DFT results

Task: estimate the HSE06 hybrid DFT result for CuGa2Te4 (space group P-42m).
Answer: theoretical energy gap 0.00 eV

Q: What does HISS give for MnCo4 (space group I4/m)?
A: The theoretical energy gap is 0.00 eV.

Task: estimate the HSE06 hybrid DFT result for AuCaIn2 (space group #63).
Answer: theoretical energy gap 0.00 eV
In experiments on it, the band gap is 0 eV (metallic, no gap).

Q: What does DFT (PBEsol) give for a (101) slab of IrMo (space group #123) (film thickness 8.9 Å)?
A: The theoretical energy gap is 0.00 eV.
Measurements on bulk IrMo (Pmma) find a band gap of 0 eV (a metal, no gap).

Q: What does DFT (PBEsol) give for a (100) slab of NdS6Y3 (space group #11) (film thickness 10.3 Å) (remark: doubtful: the gap is so narrow that the bands may be crossed or inverted)?
A: The theoretical energy gap is 0.07 eV.

Q: What does HSE06 hybrid DFT give for a (100) surface slab of NbPt3 (approximately 9 Å thick, with Ni on the outermost Pt sites)?
A: The theoretical energy gap is 0.00 eV.

Task: estimate the MS1 result for a (010) slab of BiNbO4 (space group #15) (film thickness 5.6 Å).
Answer: theoretical energy gap 3.10 eV
In experiments on bulk BiNbO4 (phase not stated), the band gap is 2.6 eV.

Q: What does HSE06 hybrid DFT give for a (100) slab of GaLa2Pt (space group #11) (film thickness 5.7 Å)?
A: The theoretical energy gap is 0.00 eV.

Task: estimate the HSE06+D3(BJ) result for Pt4SSe5Te2 (space group #1).
Answer: theoretical energy gap 0.00 eV

Q: What does HSE06 hybrid DFT give for a (010) slab of Cu2NiSn4 (space group #12) (film thickness 8.2 Å)?
A: The theoretical energy gap is 0.00 eV.

Task: estimate the DFT (PBEsol) result for Al3CuRu2 (space group #65).
Answer: theoretical energy gap 0.00 eV

Q: What does OFR2 give for O4TaV (space group #14)?
A: The theoretical energy gap is 0.00 eV.

Q: What does HSE06 hybrid DFT give for CsO4OsRb (space group #82)?
A: The theoretical energy gap is 2.64 eV.

Q: What does DFT (PBEsol) give for a (100) surface slab of AuCu2Zn (approximately 8 Å thick)?
A: The theoretical energy gap is 0.00 eV.

Q: What does HSE06 hybrid DFT give for the (010) surface of Sc2S3 (space group C2/c) (5.4 Å film)?
A: The theoretical energy gap is 2.92 eV.
As measured, bulk Sc2S3 (Fddd) has a band gap of 2.8 eV.

Q: What does r2SCAN+SOC give for a (100) slab of RuSi3Sr (space group #107) (film thickness 8.4 Å)?
A: The theoretical energy gap is 0.00 eV.

Q: What does HSE06 hybrid DFT give for a (100) slab of B2Co2Hf (space group #139) (film thickness 6.8 Å)?
A: The theoretical energy gap is 0.00 eV.

Q: What does DFT (PBEsol) give for a (10-10) slab of CoGeW (space group #189) (film thickness 10.4 Å)?
A: The theoretical energy gap is 0.00 eV.

Task: estimate the DFT (PBEsol) result for monoclinic As2Zn.
Answer: theoretical energy gap 0.24 eV
When it is measured, the band gap is 1.05 eV (monoclinic, exciton optical spectroscopy).

Q: What does HSE06 hybrid DFT give for L12 Pb3U (remark: not the ground state)?
A: The theoretical energy gap is 0.00 eV.
In experiments on Pb3U (Pm-3m), the band gap is 0 eV (a metal, no gap).

Q: What does HSE06 hybrid DFT give for a (11-20) surface slab of AgGaZn (approximately 9 Å thick, with Cu on the outermost Ag sites)?
A: The theoretical energy gap is 0.00 eV.

Q: What does HISS give for TaHf2S4Te2 (space group Cm)?
A: The theoretical energy gap is 0.00 eV.

Task: estimate the MS-B86bl result for OSr2Te (space group #63).
Answer: theoretical energy gap 1.95 eV

Task: estimate the PBEsol+DMFT result for a (100) slab of Fe4Ni5Pd4 (space group #87) (film thickness 4.7 Å).
Answer: theoretical energy gap 0.00 eV

Q: What does mBEEF give for PuRu (space group #221) (remark: doubtful)?
A: The theoretical energy gap is 0.00 eV.

Q: What does DFT (PBEsol) give for MnPt2Sc (space group #139)?
A: The theoretical energy gap is 0.00 eV.

Task: estimate the HSE06 hybrid DFT result for CaCuGaPd (space group #160).
Answer: theoretical energy gap 0.00 eV

Q: What does HSE06 hybrid DFT give for a (001) film of Cu2Al (about 8 Å thick ({0001} on the underlying hexagonal axes), with Sn for the outermost Al)?
A: The theoretical energy gap is 0.00 eV.

Q: What does N12 give for a (11-20) surface slab of IrLaZn (approximately 11 Å thick, with Pt on the outermost Ir sites)?
A: The theoretical energy gap is 0.00 eV.

Q: What does HSE06 hybrid DFT give for a (110) slab of Ba2MgSr8 (space group #12) (film thickness 12.1 Å)?
A: The theoretical energy gap is 0.00 eV.

Task: estimate the HSE06 hybrid DFT result for a (100) film of MgZrSb (about 11 Å thick (on the ordered crystal's own axes), with Zn for the outermost Mg).
Answer: theoretical energy gap 0.00 eV

Q: What does HSE12s give for a (100) slab of Ga3NiSr (space group #107) (film thickness 4.3 Å)?
A: The theoretical energy gap is 0.00 eV.